DFT results

In₃AlSbAs₃ (P3m1, trigonal) by DFT (LDA) -> volume per atom 27.4 A^3/atom
Sn₄S₃Se (R3̄m, rhombohedral) by DFT-PBEsol -> volume per atom 24.3 A^3/atom
Mg₃ZnTe₄ (P4̄3m, cubic), -1% biaxial strain in the (111) plane by TPSS -> volume per atom 32.5 A^3/atom
MnCoPtNi₅ (Pmmm, orthorhombic), -0.5% biaxial strain in the (001) plane by PET-OMat-S (machine-learned potential) -> volume per atom 11.7 A^3/atom
PtOS (Cmmm) by DFT-PBEsol -> volume per atom 14.3 A^3/atom
Ta₂O₅ (I4/mmm, tetragonal) by MACE-MPA-0+D3(BJ) (machine-learned potential) -> volume per atom 18.8 A^3/atom; vs expt.: Ta2O5 (Pmmm): volume 12.73 Å³/atom (diffraction)
Pb₅SiC₂ (P3m1, trigonal), +1.5% biaxial strain in the (0001) plane by DFT (r2SCAN) -> volume per atom 23.7 A^3/atom
Ta₆CN₂ (C2/m, monoclinic), +2.4% biaxial strain in the (001) plane by PET-OMat-S (machine-learned potential) -> volume per atom 13.9 A^3/atom
TaNO (C2/m, monoclinic) by SevenNet-l3i5 (machine-learned potential) -> volume per atom 13.8 A^3/atom; vs expt.: volume 13.51 Å³/atom (diffraction)
Nb2ZrN3 (P2/m) by DFT-PBE -> volume per atom 11.3 A^3/atom
Ga₃PAs₂ (Imm2, orthorhombic), -0.75% uniaxial strain along [001] by DFT-PBE -> volume per atom 22.6 A^3/atom
CsNaCl₂ (R3̄m, rhombohedral), +1.5% biaxial strain in the (0001) plane by PET-OMAD-S (machine-learned potential) -> volume per atom 30.8 A^3/atom
SrAl₂SnO₆ (I4̄2m, tetragonal) by MACE-MPA-0 (machine-learned potential) -> volume per atom 10.7 A^3/atom
Zr₆CN₃ (R3, rhombohedral), +1.5% uniaxial strain along [0001] by DFT (LDA) -> volume per atom 14.1 A^3/atom
CsRbMnF₆ (F4̄3m, cubic) by PBE+U -> volume per atom 19.3 A^3/atom
Sc₂CO (R3̄m, rhombohedral), -0.8% biaxial strain in the (0001) plane by DFT-PBEsol -> volume per atom 11.6 A^3/atom
In₂PAs (P4̄m2, tetragonal), -3% biaxial strain in the (001) plane by PET-OMAD-S (machine-learned potential) -> volume per atom 26.0 A^3/atom
rock salt VC, +0.8% biaxial strain in the (001) plane by DFT-PBEsol -> volume per atom 8.9 A^3/atom; vs expt.: unstrained VC (Fm-3m): volume 9.14 Å³/atom (diffraction)
SnZnO₂ (P3m1, trigonal) by vdW-DF-cx -> volume per atom 15.0 A^3/atom
Au₂BiAsO₈ (C2, monoclinic), +2% uniaxial strain along [100] by DFT-PBE -> volume per atom 17.2 A^3/atom
VMnB4 (Pmmm) by MACE-MPA-0 (machine-learned potential) -> volume per atom 7.6 A^3/atom
LuTaO₄ (P2₁/c, monoclinic) by DFT-PBE -> volume per atom 12.6 A^3/atom; vs expt.: LuTaO4 (P2/c): volume 11.92 Å³/atom (diffraction)
Sr₂CdTeO₆ (C2/m, monoclinic) by DFT-PBEsol -> volume per atom 13.8 A^3/atom
LuYSc₂O₆ (P4/mmm, tetragonal) by DFT-PBE -> volume per atom 12.8 A^3/atom
TiNbSiGe (Pmmm), +2% uniaxial strain along [001] by PET-OMat-S (machine-learned potential) -> volume per atom 16.2 A^3/atom
TaW₂CN₂ (Amm2, orthorhombic) by DFT (r2SCAN) -> volume per atom 10.4 A^3/atom
NbMoN₂ (Pmm2, orthorhombic) by optB88-vdW -> volume per atom 10.7 A^3/atom
SnHfSiO6 (P2), +1% biaxial strain in the (001) plane by DFT-PBEsol -> volume per atom 20.1 A^3/atom
Ga₂AlAs₃ (P3m1, trigonal), +1.5% biaxial strain in the (0001) plane by DFT-PBEsol -> volume per atom 23.5 A^3/atom
Ta₃Nb₂VN₆ (Pm, monoclinic) by PET-OMat-S (machine-learned potential) -> volume per atom 10.7 A^3/atom
PtNiCu₂ (R3m, rhombohedral), +1% biaxial strain in the (10-10) plane by EAM (force field) -> volume per atom 12.3 A^3/atom
BaSrTa₂O₆ (P4/mmm, tetragonal), -0.8% uniaxial strain along [100] by DFT-PBEsol -> volume per atom 13.3 A^3/atom